Measurements on InGaS3 (P61) at ambient pressure find a band gap of 2.73 eV (imaging spectroscopic ellipsometry). When InGaS₃ (#169) (pressurized to 4.5 GPa) is calculated with HSE06, the computed smallest direct gap is 3.413 eV. We ran RS-DDH on pyrite-type ZnO₂ (-1.5% [111] uniaxial strain) and found that its computed smallest direct gap is 5.293 eV. When LiBSe2 (I-42d) (-1% uniaxial strain along [001]) is calculated with DD-r²SCANH, the computed smallest direct gap is 3.255 eV and the median energy of the optical transitions is 7.330 eV. When NaH (#225) is calculated with GW (G₀W₀@PBE), the computed smallest direct gap is 7.031 eV.